With MACE-MPA-0 (machine-learned potential), we obtain for indium gallium aluminum antimonide (InGaAlSb<sub>3</sub>) (P3m1) a G<sub>VRH</sub> of 21.80 GPa, an E<sub>Hill</sub> of 56.40 GPa, a second-order elastic constant C<sub>11</sub> of 79.88 GPa, a second-order elastic constant C<sub>12</sub> of 30.16 GPa, a second-order elastic constant C<sub>13</sub> of 25.69 GPa and a second-order elastic constant C<sub>33</sub> of 87.63 GPa. With PBE, we obtain for tantalum niobium nitride (Ta<sub>2</sub>NbN<sub>3</sub>) (P-6m2) an atomic volume of 10.9 Å³ per atom. With r2SCAN, we obtain for lithium manganese indium fluoride (Li<sub>2</sub>MnInF<sub>7</sub>) (Imma) a net magnetic moment μ of 0.00 Bohr magnetons per atom. With optB88-vdW, we obtain for rubidium ruthenium sulfide (Rb<sub>4</sub>RuS<sub>4</sub>) (P-43m) an average electron effective mass of 1.09 m_0. Calculations on cubic GaLaO<sub>3</sub> (at 2 GPa) with PBEsol yield a lattice parameter a of 3.855 Å, a density ρ of 7.440 g/cm3, a nearest-neighbor distance averaged over all atoms of 2.087 Å, a shortest Ga nearest-neighbour distance of 1.927 Å, a largest Ga–ligand distance in the first coordination shell of 1.927 Å and a ΔV/V<sub>0</sub> of -1.000 %. Experiment gives GaLaO3 (perovskite, Pnma) at ambient pressure a density of 7.208 g/cm³ (from unit-cell volume). With LDA, we obtain for EuAu<sub>3</sub> intermetallic (Fm-3m) a mean Fermi velocity ⟨v<sub>F</sub>⟩ of 2.732 10⁵ m/s and a largest atomic spin magnetic moment of 6.545 μB. With PBEsol, we obtain for potassium lanthanum titanium oxide (KLaTi<sub>2</sub>O<sub>6</sub>) (Amm2) ((001)-plane biaxial strain: +2%) a computed E<sub>g</sub> of 1.87 eV. Calculations on Zn2InPO2 (I4/mmm) with PBEsol yield an atomic volume of 14.7 Å³ per atom. With SevenNet-l3i5 (machine-learned potential), we obtain for NbCu intermetallic (R-3m) a formation enthalpy of 0.36 eV per atom. With PET-OMAD-S (machine-learned potential), we obtain for Sr<sub>2</sub>MgTeO<sub>6</sub> (P4/mmm) (ordered, space group P4/mmm, 33% unlike pairs) an atomic volume of 13.3 Å³ per atom. With PBE, we obtain for praseodymium copper manganese phosphide (Pr<sub>2</sub>Cu<sub>9</sub>Mn<sub>3</sub>P<sub>7</sub>) (Pm) a lattice parameter a of 9.575 Å, a b of 3.859 Å, a c-axis length of 9.583 Å and an interaxial angle β in the conventional cell of 119.9 degrees. Calculations on strontium lanthanum indium oxide (SrLaInO<sub>4</sub>) (I4mm) with PBEsol yield an atomic volume of 15.1 Å³ per atom. With r2SCAN, we obtain for vanadium zirconium tantalum silicide (VZr<sub>2</sub>TaSi<sub>4</sub>) (Pmmm) an average DOS within approximately ±0.2 eV of the Fermi level of 0.425 states/eV per atom. Calculations on ε-CoSi (biaxially strained by -3% in the (001) plane, cell otherwise fixed) with GFN1-xTB (tight binding) (remark: without LO-TO splitting) yield a highest-frequency Γ mode without LO–TO splitting of 492 cm-1. In experiments on unstrained CoSi (P213), the highest zone-centre phonon is 420 cm⁻¹ (single crystal, infrared reflectivity). With PBEsol, we obtain for Mg6ZnS7 (R-3m) (-1% uniaxial strain along [0001]) a hole effective mass (harmonic mean over directions) of 0.919 m_0, a strain energy E<sub>s</sub> of 0.771 meV per atom and a uniaxial stress σ (positive in tension) of -1.340 GPa. With PET-OMAD-S (machine-learned potential), we obtain for Nb<sub>3</sub>Li<sub>2</sub>S<sub>6</sub>Te (Amm2) a G<sub>VRH</sub> of 22.15 GPa, an E<sub>Hill</sub> of 59.48 GPa, a ν<sub>H</sub> of 0.343, a polycrystalline longitudinal sound velocity of 4.579 km s⁻¹, a S-wave velocity of the polycrystalline material of 2.239 km s⁻¹ and a Debye temperature (elastic) of 279.7 K. Calculations on Cs2PbO3 (Cmcm) with r2SCAN yield a computed minimum vertical band gap of 2.060 eV. Calculations on AuAg<sub>2</sub>In<sub>3</sub> intermetallic (Amm2) with LDA yield an average DOS within approximately ±0.2 eV of the Fermi level of 0.294 states/eV per atom. With vdW-DF-cx, we obtain for SnWO5 (I4mm) (at 5 GPa) an atomic volume of 17.9 Å³ per atom. Calculations on chromium niobium nitride (CrNbN<sub>2</sub>) (P-6m2) (spin-restricted) with PBEsol yield an average DOS within approximately ±0.4 eV of the Fermi level of 0.630 states/eV per atom and a ΔE vs. ferromagnetic start of 1.05 meV per Cr atom. With PBE, we obtain for ordered NaCl<sub>0.6</sub>I<sub>0.4</sub> (C2/m) ((001)-plane biaxial strain: -0.5%) a strain energy E<sub>s</sub> of 0.283 meV per atom and an average in-plane normal stress (+ tensile, − compressive) of -0.183 GPa. With PBE, we obtain for tantalum vanadium carbide (Ta<sub>5</sub>VC<sub>6</sub>) (Pmmm) an atomic volume of 10.9 Å³ per atom. Calculations on a sheet of MoS3 (-0.75% uniaxial strain along a shortest lattice vector) with HSE06 (remark: doubtful: the cells may differ in a second way, such as a distortion that only some of them made, so their differences needn't come from the stated change) yield a computed minimum vertical band gap of 2.259 eV. With PBEsol, we obtain for CuAu-ordered GaAs<sub>0.5</sub>Sb<sub>0.5</sub> (lattice parameters set to Al<sub>2</sub>AsSb values) (remark: doubtful) a second-order elastic constant C<sub>44</sub> of 41.58 GPa, a ν<sub>H</sub> of 0.256, a polycrystalline longitudinal sound velocity of 4.250 km s⁻¹, a S-wave velocity of the polycrystalline material of 2.434 km s⁻¹ and a Debye temperature (elastic) of 271.8 K.